compound & symmetry & case & method & remark & result & lab value \\
\hline
Ti$_2$CuSi$_2$(001) surface & No. 12 & - & DFT (r2SCAN) & - & work function 4.8 eV & - \\
Mg16TeS15 & I-43m & - & Slack's formula on r²SCAN's elastic constants & - & lattice thermal conductivity at 300 K by Slack's formula 0.9 W/(m K) & - \\
KAu$_3$In$_4$ & No. 62 & - & DFT (r2SCAN) & - & density 8.77 g/cm³; energy above competing phases 61 meV/atom; cohesive energy 2.88 eV/atom; states at Fermi level 0.33 per eV per atom & - \\
V$_2$MoRu & No. 225 & - & DFT (r2SCAN) & - & elongation of the equilibrium shape 1; flatness of the equilibrium shape 1; share of the equilibrium shape on its main form of face 44 %; mean surface energy of the equilibrium shape 3.155 J/m²; formation energy of a 5 nm particle 0.025 eV per atom; sphericity of the equilibrium shape 0.97 & - \\
RbSn$_3$As$_3$ & No. 62 & - & hybrid DFT (HSE06) & - & theoretical band gap 1.0 eV & - \\
inverse trirutile Cr2WO6 & P42/mnm & (001) surface, on: cation & DFT (r2SCAN) & - & adsorption energy of H2O on a metal or metalloid ion -1.42 eV; adsorption energy of NH3 on a metal or metalloid ion -1.41 eV; adsorption energy of H2O on a metal or metalloid ion less that of NH3 -0.01 eV & - \\
Li2Pb2S3 & C2/m & - & r²SCAN+rVV10 & - & density 5.57 g/cm³; energy above competing phases 36 meV/atom; cohesive energy 3.66 eV/atom & - \\
MgSO4 & Pnma & - & DFT (r2SCAN) & - & volume 11 Å³ per atom & volume = 11.30 Å³/atom (4 K, diffraction) \\
Ag$_2$SnTe$_2$S & No. 36 & - & HSE06+D3 & - & volume 29 Å³ per atom & - \\
ν-DyBO$_3$ & No. 2 & point defect Ca$_{i}$ & the study of a defect (r²SCAN, against HSE06's band edges) & - & defect's formation energy in mid-gap, under the growth that favours it 2.43 eV; interstitial's formation energy in mid-gap, from its element 0.17 eV & - \\
Ba$_4$LaAu$_7$F$_{32}$ & No. 1 & - & DFT (r2SCAN) & - & density 5.98 g/cm³; energy above competing phases 35 meV/atom; cohesive energy 3.82 eV/atom & - \\
Cd$_3$Te$_2$S & No. 9 & - & hybrid DFT (HSE06) & - & theoretical least direct gap 1.55 eV; theoretical band gap with spin-orbit coupling 1.34 eV & - \\
pyrochlore Bi$_2$Sn$_2$O$_7$ & - & - & HSE06+D3 & - & theoretical least direct gap 4.26 eV; theoretical band gap with spin-orbit coupling 3.40 eV; density 8.74 g/cm³; energy above competing phases 21 meV/atom & Bi2Sn2O7 (phase not stated): optical gap = 2.75 eV (Tauc plot, hydrothermal powder, UV-vis diffuse reflectance) \\
CaNb$_2$O$_6$(011) surface & No. 14 & - & DFT (r2SCAN) & - & surface energy 1.0 J/m² & - \\
LuMoO$_4$(021) surface & No. 15 & - & DFT (r2SCAN) & perhaps lowered by a distortion & surface energy 1.1 J/m² & - \\
stannite-type Cu$_2$CdGeTe$_4$ & - & - & r²SCAN+rVV10 & - & density 6.06 g/cm³; energy above competing phases 13 meV/atom; cohesive energy 3.16 eV/atom & density = 6.12 g/cm³ (stannite, 300 K, X-ray) \\